Computed values

Task: estimate the DFT-PBEsol result for monoclinic WVGeSi3 in Cm, No. 8.
Answer: formation enthalpy -0.39 eV per atom

Task: estimate the DFT-r2SCAN result for zinc-blende ZnSe in F-43m, No. 216.
Answer: formation enthalpy -0.85 eV per atom
In experiments on it, the formation enthalpy is -0.8447 eV/atom (298 K).

Task: estimate the DFT-HSE06 result for tetragonal TiPtO4 in I41md, No. 109.
Answer: formation enthalpy -1.84 eV per atom

Task: estimate the optB86b-vdW result for La2AsBi in R-3m.
Answer: formation enthalpy -1.32 eV per atom

Q: What does RPA@r2SCAN give for trigonal PNO in P32, No. 145?
A: The formation enthalpy is -1.13 eV per atom.
Experimentally, PNO (alloy, I-42d) has a formation enthalpy of -371.7 kJ/mol (298 K, high-temperature solution calorimetry in sodium molybdate melt).

Q: What does SevenNet-0 (machine-learned potential) give for tetragonal BaZnGa2Ge in I-4m2, No. 119?
A: The formation enthalpy is -0.41 eV per atom.

Q: What does DFT-PBEsol give for trigonal RbCsPtC2 in P3m1, No. 156?
A: The formation enthalpy is -0.03 eV per atom.

Task: estimate the DFT (LDA) result for Cu2GaSbSe4 in I-42m.
Answer: formation enthalpy -0.22 eV per atom

Q: What does DFT-r2SCAN give for In4GaP4Sb in R3m?
A: The formation enthalpy is -0.30 eV per atom.

Task: estimate the rev-vdW-DF2 result for Cd4ZnSe5 in I-4m2.
Answer: formation enthalpy -0.57 eV per atom

Task: estimate the PET-OMAD-S (machine-learned potential) result for rhombohedral In2Ga2P3Bi in R3m, No. 160.
Answer: formation enthalpy -0.13 eV per atom

Task: estimate the r2SCAN+SOC result for orthorhombic LaInZnSn in Pmmm, No. 47.
Answer: formation enthalpy -0.47 eV per atom